DFT results

| compound | symmetry | case | method | remark | result | measured |
|---|---|---|---|---|---|---|
| zincblende CdTe | - | under uniaxial strain of +3.6% in the [001] direction, other dimensions fixed | PET-OMat-S+D3(BJ) (machine-learned potential) | - | strain-induced change in total energy 6.698 meV/atom; uniaxial stress (+ tensile, − compressive) 1.713 GPa | - |
| HfZrCN | Pm | - | LDA | doubtful: it includes the strain energy of another functional's geometry | heat of formation -1.6 eV/atom | - |
| Rb₅CuSe₃ | P6̄2m | biaxial ε∥ = +2%, (112̄0) plane | r2SCAN | - | average electron effective mass 0.28 m₀ | - |
| Pb₂HfTiO₆ | R3m | - | BLYP | - | average electron effective mass 1.80 m₀ | - |
| CuRuCoNi | F4̄3m | - | LDA (VWN) | - | calculated VBM–CBM gap 0.0 eV | - |
| cubic KNbO₃ | - | biaxial ε∥ = -2.25%, (110) plane | SevenNet-0+D3(BJ) (machine-learned potential) | - | strain-induced change in total energy 14.83 meV/atom; mean in-plane stress σ∥ (positive = tensile) -8.349 GPa | - |
| D022 TiAl₃ | - | - | EAM (force field) | doubtful: it relaxed to a cell whose proportions differ from the given one's by over 8% | B0 49 GPa | bulk modulus 97 GPa (ultrasonic pulse echo) |
| Pb₂HfRuO₆ | C2/m | - | vdW-DF2 | - | electronic density of states near the Fermi level (within about 0.2 eV) 0.349 states/eV per atom; spin polarization around the Fermi energy -98.98 %; max. atomic spin moment ms 1.331 μB | - |
| GaS | - | freestanding sheet, under an in-plane biaxial strain of +1.2% | PET-OMat-S (machine-learned potential) | - | minimum optical phonon frequency ω_min at the Γ point (imaginary modes negative) 67.09 cm-1 | - |
| K₂CaC₂O₆ | R3̄m | - | MACE-MPA-0 (machine-learned potential) | - | mean atomic volume 15 Å³/atom | volume 13.80 Å³/atom (diffraction) |
| Sc₃GaN₄ | R3̄m | biaxial ε∥ = -1.2%, (0001) plane | MACE-MPA-0+D3(BJ) (machine-learned potential) | - | strain-induced change in total energy 5.098 meV/atom; mean in-plane stress σ∥ (positive = tensile) -6.504 GPa | - |
| MoReSe₄ | P6̄m2 | - | rVV10 | - | calculated density 7.712 g/cm³; average nearest-neighbour interatomic distance 2.570 Å; lattice constant a 3.392 Å; c-axis lattice parameter 12.92 Å; Se-site bond length averaged over the 3 nearest neighbours 2.570 Å | - |
| MnCrAl₂ | Fm3̄m | - | r²SCAN+rVV10 | - | electronic density of states near the Fermi level (within about 0.2 eV) 0.385 states/eV per atom; Fermi velocity averaged over the Fermi surface 4.504 10⁵ m/s; spin polarization around the Fermi energy -66.64 %; max. atomic spin moment ms 2.457 μB | - |
| Ni₉Sn₂Sb | I4/mmm | - | SevenNet-l3i5 (machine-learned potential) | - | mean atomic volume 13 Å³/atom | - |
| MgZnO₂ | P3m1 | - | SevenNet-l3i5 (machine-learned potential) | - | B0 120 GPa | - |
| AlGaSb₂ | P4̄m2 | - | PBE | - | heat of formation -0.2 eV/atom | - |
| Pb₃Si₅ | P3m1 | at the lattice parameters of Pb₃Ge₅ | PBEsol | - | electronic density of states near the Fermi level (within about 0.2 eV) 0.317 states/eV per atom | - |
| La3Mn3Al2C2 | P-4m2 | at 12 GPa | LDA | - | electronic density of states near the Fermi level (within about 0.2 eV) 0.833 states/eV per atom; spin polarization around the Fermi energy -18.49 %; max. atomic spin moment ms 2.546 μB | - |
| CdZnTe₂ | R3m | - | PET-MAD-S 1.6 (machine-learned potential) | - | mean atomic volume 32 Å³/atom | - |
| GeHf₂O₆ | C222 | - | HSEsol | - | calculated Eg^dir 5.979 eV | - |
| HgBiSe2S | - | sheet | PBEsol | - | average nearest-neighbour interatomic distance 2.434 Å; geometric thickness (center to center of the outermost atoms) 4.224 Å; lattice constant a 5.772 Å; lattice constant b 7.728 Å; Bi-site bond length averaged over the 4 nearest neighbours 2.926 Å | - |
| Ni₄GeSi₃ | R3 | - | PBEsol | - | lattice constant a 6.371 Å; c-axis lattice parameter 7.911 Å; calculated density 7.017 g/cm³; average nearest-neighbour interatomic distance 2.365 Å | - |
| RbCuTe | P4/nmm | +1% biaxial strain in the (001) plane | r²SCAN+D3(BJ) | - | strain-induced change in total energy 0.724 meV/atom; mean in-plane stress σ∥ (positive = tensile) 0.464 GPa | - |
| FeCoB₂ | I4̄m2 | -2.25% (001) biaxial strain, out-of-plane dimension fixed | MACE-MPA-0 (machine-learned potential) | - | strain-induced change in total energy 13.88 meV/atom; mean in-plane stress σ∥ (positive = tensile) -13.23 GPa | - |